DFT results

Formula, Space group, Case, measured, Theory, Result
Y3Cu2Ge3, P-62m, -, -, DFT (PBE), average volume per atom 21.2 Å^3/atom
tetragonal RuFeCsAs₂, P4/nmm, -, -, DFT (PBE), highest magnetic moment on any atom 2.10 μ_B; μ0M 0.00 T; Fermi-level spin polarization magnitude 0.0 %; energy gain of the FM state over the most stable alternative spin configuration -109 meV per magnetic atom
trigonal Al₆Cu₃Ir, P3m1, -, -, r2SCAN meta-GGA, E_form -0.45 eV atom⁻¹
inverse trirutile Mn₂TeO₆, P4₂/mnm, -, -, r²SCAN+U, magnetic moment per atom 0.00 μB per atom
La2I3, P-3m1, -, -, r²SCAN+rVV10, calculated density 5.98 g/cm³; signed distance to the hull of all other phases (positive above) 97 meV atom⁻¹; E_coh per atom 3.98 eV atom⁻¹; Fermi-level density of states 0.46 per eV per atom
tetragonal Fe₂Mn₅S₈, I4̄m2, -, -, r²SCAN+rVV10, highest magnetic moment on any atom 4.08 μ_B; μ0M 0.19 T; energy gain of the FM state over the most stable alternative spin configuration -359 meV per magnetic atom
tetragonal ZnIrZrLu, P4/nmm, -, -, r2SCAN meta-GGA, G 44 GPa; tensile modulus 117 GPa
monoclinic AcBC₂N₂, C2/c, -, -, DFT (PBEsol), E_form -0.28 eV atom⁻¹
MnSnO4, P2/c, -, -, PET-OMat, thermal pressure coefficient at room temperature from a machine-learning potential 3.41 MPa/K
rhombohedral UCm₂O₅, R3̄m, -, -, r2SCAN meta-GGA, calculated density 11.65 g/cm³; E_coh per atom 6.95 eV atom⁻¹
cotunnite-type CaCl₂, -, -, CaCl2 (Pnnm): formation enthalpy -795.4 kJ/mol (298 K), vdW-DF-cx, E_form -2.57 eV atom⁻¹
monoclinic LiAsSe, P2/c, -, -, r2SCAN meta-GGA, magnetic moment per atom 0.00 μB per atom
orthorhombic CoGdC₂, Amm2, -, -, r2SCAN meta-GGA, bulk elastic modulus 173 GPa
monoclinic CrBe₂HgF₆, C2/m, -, -, r²SCAN+U, E_form -2.87 eV atom⁻¹
trigonal Be₂CaP₂, P3̄m1, -, -, HSEsol, E_form -0.84 eV atom⁻¹
cubic Mo₃V, Fm3̄m, -, -, r2SCAN meta-GGA, bulk elastic modulus 258 GPa
MgBe2Nb2S6, Pm, -, -, r2SCAN meta-GGA, E_form -1.34 eV atom⁻¹
tetragonal Be₂BaP₂, I4/mmm, -, -, r2SCAN meta-GGA, G 50.4 GPa; tensile modulus 122 GPa
tetragonal Cu₂SrS₂, I4/mmm, -, -, r²SCAN+rVV10, E_form -1.08 eV atom⁻¹
FeVO3, R-3, -, -, r²SCAN+U, E_form -2.12 eV atom⁻¹
cubic Ru₂Cd₂O₇, Fd3̄m, -, -, r2SCAN meta-GGA, calculated density 6.88 g/cm³; E_coh per atom 4.35 eV atom⁻¹
HfP2, Pnma, -, -, "r²SCAN+rVV10, Reuss's bound at 300 K", "BR (300 K, r2SCAN) 135.3 GPa"
tetragonal ReOs₂O₆, P4₂/mnm, -, -, DFT (PBEsol), average volume per atom 10.7 Å^3/atom
Ca2Ir2PtSi5, Ibam, no spin, -, r2SCAN meta-GGA, calculated density 7.89 g/cm³; E_coh per atom 5.57 eV atom⁻¹; Fermi-level density of states 0.42 per eV per atom
rhombohedral Ga₄CdSb₄S, R3m, -, -, r²SCAN+rVV10, average volume per atom 27.8 Å^3/atom
KLiWO4, P63, -, -, HSE06 hybrid DFT, E_form -2.25 eV atom⁻¹
monoclinic NiCa₂TeO₆, P2₁/c, -, -, r²SCAN+U, highest magnetic moment on any atom 1.71 μ_B; μ0M 0.00 T; energy gain of the FM state over the most stable alternative spin configuration -5 meV per magnetic atom
cubic HgCsBr₃, Pm3̄m, -, "HgCsBr3 (trigonal noncentrosymmetric, P32): band gap 3.0 eV (powder, UV-vis diffuse reflectance)", r2SCAN meta-GGA, calculated band gap Eg 0.00 eV
monoclinic CdAs₄, P2₁/c, -, -, r2SCAN meta-GGA, magnetic moment per atom 0.00 μB per atom
NiSeS, Pca21, -, -, r²SCAN+rVV10, E_form -0.30 eV atom⁻¹
Cs2NaGaP2, Ibam, -, -, r²SCAN+rVV10, E_form -0.63 eV atom⁻¹
hexagonal GaKSiO₄, P6₃, -, -, DFT (PBE), E_form -2.32 eV atom⁻¹